First-principles data

ZrRuO4 (Cmmm) | DFT-PBE | largest spin moment on one atom: 0.971 μB
wurtzite AlP (P63mc), (11-20) surface, 3.9 Å film | DFT-PBE | mean distance to the nearest neighbour: 2.308 Å | distance between the film's outermost nuclei: 2.275 Å | shortest distance between two atoms: 2.308 Å
MgCdSi2As4 (I-4) | SevenNet-0 (machine-learned potential) | formation energy: -0.23 eV/atom
Zr3SiGe2N8 (C2) | DFT-PBE | density: 5.186 g/cm³ | mean distance to the nearest neighbour: 1.873 Å | lattice constant a: 9.687 Å | lattice constant b: 7.487 Å | lattice constant c: 6.829 Å | β of the conventional cell: 133.7 °
NaBiSSe (R3m), (11-20) surface, 6.1 Å film | DFT-PBE | electron affinity: 3.90 eV
chalcopyrite copper aluminium ditelluride (1 1 0), 8.6 Å slab | SevenNet-0 (machine-learned potential) | surface energy: 0.31 J/m2
BaMnAu2 (P4/mmm, #123) | DFT-PBEsol | volume: 21.8 Å³/atom
HfZrSiGeO8 (I-4, #82) | DFT-PBEsol (remark: doubtful) | hole mass (harmonic mean over directions): 1.445 m_e
PtTe (R-3m), Ga substituting for Pt, 1 in 14 | PBE+D3(BJ) | density of states within about 0.4 eV of the Fermi level: 0.472 states/eV per atom
α-molybdic anhydride, two-dimensional crystal, 2-layer-thick film | DFT (LDA) | calculated smallest direct gap: 2.305 eV; vs measured: MoO3 (orthorhombic alpha-MoO3, Pnma): smallest direct gap = 3.2 eV (nanostructure, diffuse reflectance spectroscopy)
IrNiSi2 (Pmc21, #26) | DFT (LDA) (remark: doubtful: it includes the strain energy of another functional's geometry) | formation energy: -0.64 eV/atom
Ta4Nb4CP7 (Imm2, #44) | DFT-PBE | mean distance from C to its 6 nearest neighbours: 2.392 Å
WMoGe2Si2 (P4mm, #99), niobium-on-tungsten substitution, 1-in-4 replacement | AM05 (remark: doubtful: it includes the strain energy of another functional's geometry) | substitution energy: -0.82 eV
ZnGeN2 (R3m), Bi substituting for Ge, 1 in 7 | AM05 | calculated widest gap near the Fermi level: 1.061 eV | calculated gap between filled and empty levels: 0.000 eV; vs measured: undoped ZnGeN2 (beta-NaFeO2-type orthorhombic, Pna21): band gap = 3.4 eV (powder, UV-vis diffuse reflectance)
Fe3Ni2 (0 0 1) (Immm, #71), 6.6 Å slab | DFT (LDA) | net magnetic moment: 1.79 μB/atom
Fe2Ni3 (1 0 0) (C2/m, #12), 10.7 Å slab | DFT-PBEsol | mean distance to the nearest neighbour: 2.408 Å | distance between the film's outermost nuclei: 9.695 Å | shortest distance between two atoms: 2.375 Å